compound  symmetry  system  functional  remark  result  measured
Nd2GeBr2  P-3m1  -  HSE06+D3  -  density 5.74 g/cm3; decomposition energy (negative if stable) -3 meV atom⁻¹  -
CdIn2SnAs4  I-42m  -  r²SCAN+rVV10  -  incompressibility 59 GPa  -
glaserite-type Na3Fe(PO4)2  -  -  r²SCAN+U  -  density 3.31 g/cm3; decomposition energy (negative if stable) -15 meV atom⁻¹  -
Lu6PtBi2  P-62m  -  r2SCAN  -  calculated VBM–CBM gap 0.00 eV  -
AlSiO3  P-31m  -  HSE06  -  HSE06 lattice thermal conductivity in the a direction at 300 K from the phonon BTE 94.86 W/m-K; lattice thermal conductivity along the b axis at 300 K from the Boltzmann transport equation with HSE06 94.86 W/m-K; c-axis κl at T = 300 K obtained by solving the BTE at the HSE06 level 43.91 W/m-K; phonon MFP at 50% of cumulative κL at 300 K from the HSE06 Boltzmann transport equation 234.8 nm; isotopically pure mean κL at 300 K (HSE06, BTE) 78.28 W/m-K; four-phonon scattering fraction for heat-carrying phonons at 300 K (BTE, HSE06) 1.7 %  -
Ba3(BO3)P  P63/mmc  -  r2SCAN  -  BTE-calculated LTC along the a axis at 300 K using r2SCAN 1.84 W/m-K; b-axis lattice thermal conductivity at 300 K from the Boltzmann transport equation with r2SCAN 1.84 W/m-K; lattice contribution to the c-axis thermal conductivity at 300 K from Boltzmann transport theory at the r2SCAN level 1.53 W/m-K; phonon mean free path at 50% cumulative lattice thermal conductivity at 300 K (BTE, r2SCAN) 32.8 nm; κL (avg., isotopically pure, 300 K, r2SCAN-BTE) 1.78 W/m-K; 4-phonon to total scattering rate ratio for heat-carrying modes (phonon BTE, r2SCAN, 300 K) 9.5 %  -
Mg3IrO6  R-3  -  r²SCAN, quasi-harmonic to first order  -  average linear CTE at 300 K (r2SCAN) 9.2 ×10⁻⁶ K⁻¹; mean αL (r²SCAN, 300–1000 K) 11.1 ×10⁻⁶ K⁻¹; mode-averaged Grüneisen parameter at 300 K calculated with the r²SCAN functional 1.35; (∂P/∂T)_V at 300 K (r2SCAN) 3.85 MPa/K  -
Ba4GaI3  C2/m  -  r²SCAN+rVV10  -  magnetization M 0.00 μB/atom  -
Ga4SnSb2Se  I-42m  -  r²SCAN with independent particles and G0W0's gap, where absorption reaches 1 per μm  -  photon energy at which the absorption coefficient reaches 1 μm⁻¹ 0.68 eV  -
HfNb3C4  C2/m  -  r2SCAN  -  shear modulus G 210 GPa; elastic modulus 510 GPa  -
CsGdCdSe3  Cmcm  -  r2SCAN  -  shear modulus G 15 GPa; elastic modulus 37 GPa  -
NbO2I  Pnma  temperature: 300  HSE06+D3  -  κL along the highest-κL direction (BTE, HSE06, 300 K) 12.41 W/m-K; isotopically pure mean κL at 300 K (HSE06, BTE) 8.55 W/m-K; four-phonon scattering fraction for heat-carrying phonons at 300 K (BTE, HSE06) 7.5 %; phonon MFP at 50% of cumulative κL at 300 K from the HSE06 Boltzmann transport equation 25.1 nm; HSE06 lattice thermal conductivity in the a direction at 300 K from the phonon BTE 1.21 W/m-K; lattice thermal conductivity along the b axis at 300 K from the Boltzmann transport equation with HSE06 12.41 W/m-K  -
Mg3HgTe4  P-43m  -  Boltzmann equation in r²SCAN+rVV10  -  relative coherence contribution to the lattice thermal conductivity at 300 K (BTE, r2SCAN) 3.84 %; ratio of maximum to minimum directional lattice thermal conductivity at 300 K from the Boltzmann transport equation with the r2SCAN functional 1.00; lattice thermal conductivity along the least conductive direction at 300 K (BTE, r2SCAN) 2.26 W/m-K; ⟨Γ/ω⟩ (phonon BTE, r2SCAN, 300 K) 1.91 %; average lattice thermal conductivity at 300 K from the Boltzmann transport equation with r2SCAN 2.26 W/m-K  -
NaAsTeO6  P-31c  -  r2SCAN  -  shear modulus G 42 GPa; elastic modulus 106 GPa  -
Ti4TaC4  I4/m  -  the Boltzmann equation for a metal (on r²SCAN's electron-phonon coupling, with PBEsol's spin-orbit correction)  -  r2SCAN electron mean free path at 300 K, including any spin-orbit correction 5.0 nm; phonon contribution to the electrical resistivity at 300 K at the r2SCAN level, with any spin-orbit coupling (SOC) correction included 31.43 micro-ohm cm; r2SCAN resistivity of a square wire of width 8 nm at 300 K, including any spin-orbit correction 42.2 micro-ohm cm; electron transport relaxation time τtr at 300 K (Drude model, r2SCAN, incl. any SOC correction) 11.3 fs; resistivity anisotropy ρ_max/ρ_min (r2SCAN, with any spin-orbit correction) 1.50; phonon-limited resistivity at 300 K along the most conductive direction (r2SCAN, with any spin-orbit correction) 27.94 micro-ohm cm  -
Cd2Zn2Te3Se  C2  temperature: 300  HSE06  -  κL along the highest-κL direction (BTE, HSE06, 300 K) 5.58 W/m-K; isotopically pure mean κL at 300 K (HSE06, BTE) 5.49 W/m-K; four-phonon scattering fraction for heat-carrying phonons at 300 K (BTE, HSE06) 15.1 %; phonon MFP at 50% of cumulative κL at 300 K from the HSE06 Boltzmann transport equation 125.1 nm; HSE06 lattice thermal conductivity in the a direction at 300 K from the phonon BTE 5.23 W/m-K; lattice thermal conductivity along the b axis at 300 K from the Boltzmann transport equation with HSE06 5.37 W/m-K  -
Ba2BiNbO6  R-3  (10-11) slab  r²SCAN+rVV10  -  E_surf 0.81 J/m²  -
BaIrSi  P4/nmm  -  the Boltzmann equation for a metal (on r²SCAN's electron-phonon coupling, with PBEsol's spin-orbit correction)  relaxed again to a c axis 7% longer than its try's  r2SCAN electron mean free path at 300 K, including any spin-orbit correction 6.9 nm; phonon contribution to the electrical resistivity at 300 K at the r2SCAN level, with any spin-orbit coupling (SOC) correction included 47.43 micro-ohm cm  -
LiBC (lithium borocarbide)  P6_3/mmc  -  HSE06, without spin-orbit coupling  -  calculated photodiode Eg 1.60 eV  -
Mg2HgZnS4  I-42m  temperature: 300  HSE06  -  κL along the highest-κL direction (BTE, HSE06, 300 K) 5.55 W/m-K; isotopically pure mean κL at 300 K (HSE06, BTE) 5.03 W/m-K; four-phonon scattering fraction for heat-carrying phonons at 300 K (BTE, HSE06) 21.0 %; phonon MFP at 50% of cumulative κL at 300 K from the HSE06 Boltzmann transport equation 90.7 nm; HSE06 lattice thermal conductivity in the a direction at 300 K from the phonon BTE 5.55 W/m-K; lattice thermal conductivity along the b axis at 300 K from the Boltzmann transport equation with HSE06 5.55 W/m-K  -
Sr2Zn2As3  C2/m  -  HSE06  -  V/N 24.2 Å^3/atom  volume 23.86 Å³/atom (173 K, diffraction)
CaCrTeO6  Cc  -  Boltzmann equation in the hybrid HSE06  -  relative coherence contribution to the lattice thermal conductivity at 300 K (BTE, HSE06) 7.28 %; HSE06 average phonon linewidth-to-frequency ratio at 300 K 1.9 %  -
CuSe (copper monoselenide)  Cmcm  -  rev-vdW-DF2  -  formation energy per atom -0.12 eV/atom  formation enthalpy -36.8 kJ/mol, or -0.1907 eV/atom (β, 298 K)
Sb2S3 (antimony(III) sulfide)  R-3m  -  rev-vdW-DF2  -  V/N 24.4 Å^3/atom  Sb2S3 (Pnma): volume 24.25 Å³/atom (173 K, diffraction)